Calculated properties

When Co4Fe2TiZr in P4/mmm is calculated with r²SCAN, the volume is 13.2 Å³ per atom. When Bi2Ca4S5Se2 in R-3m is calculated with HSE06, the theoretical least direct gap is 1.98 eV. When marcasite-type N2Os is calculated with PBE, the volume is 9.2 Å³ per atom. When CuF4Mn in P2/c is calculated with r2SCAN+U, the volume is 12.0 Å³ per atom. When LiS2Sc in R-3m is calculated with diffusion Monte Carlo on cohesion (with LDA's fixed nodes, against r2SCAN), the correction by diffusion Monte Carlo to the cohesive energy is -0.05 eV per atom. We ran r²SCAN on CsAg2F7 in C2/c and found that its formation energy is -1.63 eV per atom. We ran r2SCAN+U on Ac2CrNiO6 in I4/mmm and found that its density is 9.00 g/cm³ and its energy above competing phases is -15 meV/atom. We ran r²SCAN on CaHfN2 in R-3m and found that its density is 7.88 g/cm³ and its cohesive energy is 6.32 eV/atom. We ran PBE on SiH2 in Cmcm and found that its volume is 20.7 Å³ per atom. We ran PBE on La3N6Ti2 in I4/mmm and found that its shear modulus is 72 GPa and its Young's modulus is 187 GPa. When NiPtS2 in P42/m is calculated with r²SCAN, the density is 8.32 g/cm³, the energy above competing phases is 41 meV/atom and the cohesive energy is 4.54 eV/atom. When Mo2Na5O10Sc3 in C2/m is calculated with r²SCAN, the largest atomic moment is 1.15 μB, the magnetisation is 0.00 T and the lead of parallel spins over the best other order is -169 meV per magnetic atom. We ran r²SCAN on B2GdRe in Pnma and found that its largest atomic moment is 6.98 μB, its magnetisation is 1.59 T, its size of the spin polarisation at Fermi level is 26 % and its lead of parallel spins over the best other order is 7 meV per magnetic atom. We ran PBE on orthorhombic BCr and found that its volume is 8.3 Å³ per atom. Experiment gives BCr (Cmcm) a volume of 8.55 Å³/atom (diffraction). When Al2Mn3Th in P6/mmm is calculated with r²SCAN, the density is 6.82 g/cm³, the cohesive energy is 4.05 eV/atom and the states at Fermi level is 0.767 per eV per atom. When Br2CeO in P63/mmc is calculated with HSE06, the theoretical band gap is 1.97 eV. When LaNi4Sn2 in I4/mcm is calculated with r2SCAN+rVV10, the formation energy is -0.43 eV per atom. We ran r2SCAN+rVV10 on OPb in Ibam and found that its volume is 19.3 Å³ per atom. Experiment gives OPb (P4/nmm) a volume of 19.83 Å³/atom (295 K, diffraction). We ran r²SCAN on the (1 1 2) TiAl3-type Pd3V surface and found that its surface energy is 1.69 J/m². When As2LaLi3 in P-3m1 (start: HSE06) is calculated with GW (G₀W₀@HSE06), the theoretical band gap is 1.11 eV. We ran r2SCAN, at 300 K with vibrations on FLi and found that its volume at 300 K with vibrations by r2SCAN is 8.28 Å³ per atom. As measured, it has a volume of 8.17 Å³/atom (diffraction). When AsBaGeMn2 in P4/mmm is calculated with r²SCAN, the density is 5.77 g/cm³, the energy above competing phases is 27 meV/atom, the cohesive energy is 3.76 eV/atom and the states at Fermi level is 0.09 per eV per atom. When GaO4V in C2221 is calculated with r2SCAN+U, the theoretical band gap is 3.65 eV. When La2YbO4 in R-3m is calculated with PBE, the net magnetic moment is 0.00 μB per atom. We ran PBE on Au3Sr in P63/mmc and found that its volume is 23.7 Å³ per atom. When F4O2PSb in C2 is calculated with r2SCAN+D4, the net magnetic moment is 0.00 μB per atom. When BRe3 in Pnma is calculated with PBE, the formation energy is -0.19 eV per atom. When Ag2GdMg in Fm-3m is calculated with PBE, the formation energy is -0.30 eV per atom. We ran r2SCAN+U on MgFeF5 in C2/c and found that its formation energy is -3.10 eV per atom. We ran r2SCANh on CsHO3Te in P1 and found that its theoretical least direct gap is 4.90 eV, its density is 4.22 g/cm³ and its energy above competing phases is 67 meV/atom. We ran r²SCAN on Br3GdN in F222 and found that its volume is 41.6 Å³ per atom. When LaMn2SiN in Cmcm is calculated with r²SCAN, the density is 6.02 g/cm³, the energy above competing phases is -51 meV/atom and the cohesive energy is 4.85 eV/atom.